formula	symmetry	system	method	atomic volume [Å^3/atom]	experiment
Zr4PdAg	Cmmm	-	HSE06	21	-
Co3Si	P63/mmc, #194	+2% (10-10) biaxial strain	PBEsol	10	-
LuOs2Al2B	P4/mmm	-	rev-vdW-DF2+U	16	-
Ru3Sc2Si3Ti	Amm2, #38	-	mBEEF	15	-
Al2B2GaN5	Imm2, #44	at a pressure of 4 GPa	r2SCAN	9	-
Bi2Ga2STe5	R3m, #160	-	r²SCAN+rVV10	30	-
CaCu2P2	I4/mmm, #139	-	PBEsol	15	-
gold	R-3m, #166	-	EAM (force field)	17	Au (Fm-3m): volume = 16.88 Å³/atom (293 K, diffraction)
Ge7SiSn4	P3m1, #156	-	PET-OMat-S (machine-learned potential)	28	-
V10InGa	C2/m	-	optB88-vdW	14	-
In3BN2P2	P-4m2	-	AM05	17	-
lanthanum scandate	R-3, #148	-	GAM	15	LaScO3 (Pnma): volume = 13.31 Å³/atom (diffraction)
CdHg5Se2Te4	Cm, #8	at a pressure of 2 GPa	LDA	31	-
Al3Ga2Ta	P-4m2, #115	-	TM	16	-
AlPd3	R-3m, #166	-	r2SCAN	15	-
Hf2NZn	P63/mmc, #194	at a pressure of 1.5 GPa	r2SCAN	15	-